DFT results

hexagonal Al5Mo in P6322
functional: DFT (PBEsol)
density of states N(E) averaged over approximately E_F ± 0.4 eV: 0.193 states/eV per atom

orthorhombic AlGaInAs3 in Pmm2, Cd(In), 1 in 4
functional: HSEsol
calculated widest gap in the density of states around E_F: 0.858 eV
calculated HOMO-LUMO energy gap ΔE_HL: 0.000 eV

TiAu4 in I4/m
functional: DFT-LDA
unit cell dimension a: 6.418 angstrom
cell parameter along the c axis: 3.928 angstrom
ρ_calc: 17.15 g cm⁻³
mean nearest-neighbour (NN) spacing: 2.771 angstrom
minimum atomic pair distance r_min: 2.762 angstrom
expt.: a = 6.46, c = 3.976 Å (X-ray diffraction)

monoclinic CdAl3Mg3 in Cm
functional: DFT-LDA
average volume per atom: 18.7 A^3/atom

orthorhombic nickel monosilicide (NiSi) in Pmmn, (010)-oriented surface, 8.1 Å film
functional: DFT (r2SCAN)
density of states N(E) averaged over approximately E_F ± 0.2 eV: 0.287 states/eV per atom

rocksalt lead(II) telluride in Fm-3m, Sb(Pb), 25% Sb
functional: DFT (PBEsol)
remark: doubtful
total spin moment m_s of the cell: 0.152 μB
maximum local spin moment: 0.064 μB

rock-salt HfN in Fm-3m
functional: AM05
average volume per atom: 11.4 A^3/atom
expt.: volume 11.53 Å³/atom (diffraction)

tetragonal KRb3H2F2 in I4/mmm, v(F)^{×}, 32-atom cell, from the pure elements
functional: DFT (r2SCAN)
energy of formation: 6.34 eV

cubic diamond (carbon), (111)-oriented surface, 8.2 Å film, hydrogen-capped
functional: DFT (PBEsol)
calculated band gap: 2.84 eV
expt.: bulk C (diamond, Fd-3m): band gap 5.5 eV

trigonal ordered In0.5Ga0.5Se in P-3m1, freestanding sheet, 4 layers
functional: HSE06@PBE
E_vac − E_VBM: 5.46 eV

antifluorite Li2S in Fm-3m, Cl substituting for S, 7.69% Cl
functional: DFT (r2SCAN)
unit cell dimension a: 5.702 angstrom
average bond length at the dopant site (8 nearest neighbors): 2.628 angstrom
relative change in volume per atom: 0.590 %

WC-type niobium mononitride (11-20) surface, 5.9 Å film
functional: DFT (r2SCAN)
electron work function: 4.09 eV
expt.: NbN (phase not stated): work function 3.92 eV

ZB indium(III) phosphide (110) surface, 4.2 Å film
functional: optB86b-vdW
electron affinity χ: 3.76 eV
expt.: electron affinity 4.4 eV ((110) face, derived from the photoelectric threshold)

cubic aluminium phosphide
functional: PET-MAD-S 1.6 (machine-learned potential)
average volume per atom: 20.5 A^3/atom

Bi3SbS3Te3 in Cm
functional: PET-OMat-S (machine-learned potential)
Voigt–Reuss–Hill shear modulus: 8.70 GPa
isotropic Young's modulus in the Voigt–Reuss–Hill (VRH) scheme: 21.32 GPa

orthorhombic ordered MoS1.5Se0.5 in Pmn21, v(S)^{×} (site 3 of 3), 24-atom cell
functional: PBE+D3(BJ)
average outward displacement of the defect's nearest neighbors: -0.026 angstrom
greatest distance moved by any host atom: 0.055 angstrom

cristobalite-type BPO4 in I-4
functional: DFT-LDA
calculated widest gap in the density of states around E_F: 7.093 eV
calculated HOMO-LUMO energy gap ΔE_HL: 7.093 eV

cubic Mo3SiC4 in P-43m
functional: PET-OMat-S (machine-learned potential)
average volume per atom: 12.3 A^3/atom

orthorhombic BiTlCl4 in Cmmm
functional: DFT (PBEsol)
calculated band gap: 1.47 eV

trigonal Pb6SSe3Te2 in P3m1, v(S)^{×}, 48-atom cell, from the pure elements
functional: DFT (r2SCAN)
remark: doubtful
energy of formation: 2.46 eV

orthorhombic osmium diboride (100) surface, 7.2 Å film
functional: PET-OMAD-S (machine-learned potential)
surface energy γ: 2.72 J/m^2

orthorhombic AlHfN in Pmn21, C(N), 12.5% C
functional: DFT (PBE)
density of states N(E) averaged over approximately E_F ± 0.4 eV: 0.200 states/eV per atom

trigonal Zn3Mg3S5Se in P3m1, Li(Zn) (site 3 of 3), 1 in 9
functional: DFT (r2SCAN)
substitution energy: 0.53 eV

Zn2SiO4 in I-42d, neutral Zn vacancy, 28-atom cell
functional: DFT (PBEsol)
calculated widest gap in the density of states around E_F: 2.927 eV
calculated HOMO-LUMO energy gap ΔE_HL: 0.000 eV
expt.: undoped Zn2SiO4 (willemite, R-3): band gap 5.4 eV

monoclinic ordered Sn0.5Si0.375Ge0.125 in Cm
functional: hybrid DFT (HSE06)
remark: doubtful: it includes the strain energy of another functional's geometry
formation energy referenced to the Imm2 phases of SnGe and SnSi: 4.148 meV per atom

CdI2-type tin(IV) selenide, freestanding sheet, 4 layers
functional: PBE+D3(BJ)
calculated band gap: 0.57 eV
expt.: bulk SnSe2 (P-3m1): band gap 1.02 eV

tetragonal silicon disulfide (110) surface, 9.5 Å film
functional: TPSS
remark: doubtful: it includes the strain energy of another functional's geometry
surface energy γ: 0.54 J/m^2

hexagonal Co3Ge2 in P-6m2
functional: DFT (PBE)
magnetic moment per atom: 0.39 Bohr magnetons per atom

trigonal NiCoFe (11-20) surface in P3m1, 4.9 Å film
functional: DFT (PBEsol)
surface energy γ: 2.68 J/m^2

zincblende gallium antimonide (110) surface in F-43m, 13.0 Å film
functional: DFT (r2SCAN)
remark: doubtful: it includes the strain energy of another functional's geometry
surface energy γ: 0.57 J/m^2

chalcopyrite AgGaS2 in I-42d, neutral Ag vacancy, 32-atom cell, from the pure elements
functional: MACE-MPA-0+D3(BJ) (machine-learned potential)
energy of formation: 0.69 eV

rhombohedral Ni3CoMoSi7 in R3m, Ge(Si) (site 5 of 7), 1 in 21
functional: DFT (PBEsol)
remark: doubtful: it relaxed to a cell whose proportions differ from the given one's by over 8%
substitution energy: 0.51 eV